Simulation summary

C12H12S4 [P2_1/c], at 0.5 GPa / r²SCAN+D3(BJ) / theoretical direct band gap 1.521 eV
GaB4As3PSb [P1] / r²SCAN0 / theoretical direct band gap 3.202 eV
NaYCo4O8 [F-43m], -3% biaxial strain in the (001) plane, other dimensions held / r²SCAN / theoretical direct band gap 1.804 eV
Ca2Ti2SnO8 [C2/m] / DD-RSH-CAM / theoretical direct band gap 6.637 eV
SnLi2Se2Te [Cmc2_1], at 0.5 GPa / HSE06 / theoretical direct band gap 2.646 eV
C24H20O4 [P21/c], at 2 GPa / non-SCC DFTB+LJ (tight binding) / theoretical direct band gap 0.684 eV
ZrHf2SiO8 [P-42m] / mBEEF / theoretical direct band gap 4.490 eV
ordered Cd0.5Hg0.5S [R3m] / mBEEF / theoretical direct band gap 0.658 eV
SeO3 (selenium trioxide) [Cmcm], at 2 GPa / HSE06+D3 / theoretical direct band gap 3.997 eV
Ag2GeS3 [Cmc2_1], -3.6% uniaxial strain along [010], other dimensions held / HSE06 / theoretical direct band gap 1.935 eV / energy relative to the unstrained structure 7.910 meV/atom / uniaxial stress (+ tensile, − compressive) -3.069 GPa [measured: unstrained Ag2GeS3 (Cmc21): smallest direct gap 2.13 eV (powder, UV-vis diffuse reflectance)]
AlBiO3 [Pcca] / HSE06 / theoretical direct band gap 3.574 eV
C3H3N7S3 [P-1], at 3 GPa / HISS / theoretical direct band gap 1.632 eV
ordered Cd0.2Mg0.8Se0.2Te0.8 [Imm2] / r²SCAN+rVV10 / theoretical direct band gap 2.332 eV
Ga4GeO4 [Cmc21], on the lattice of Al4GeO4 / r²SCAN0 / theoretical direct band gap 4.348 eV
ordered Si0.5Sn0.5 [P3m1] / HSE06 (remark: doubtful: the k-mesh, or the interpolation on it, may be too coarse) / theoretical direct band gap 1.039 eV / median of the optical transition energies 3.918 eV
Sn3HfS8 [P3m1] / HSEsol / theoretical direct band gap 2.392 eV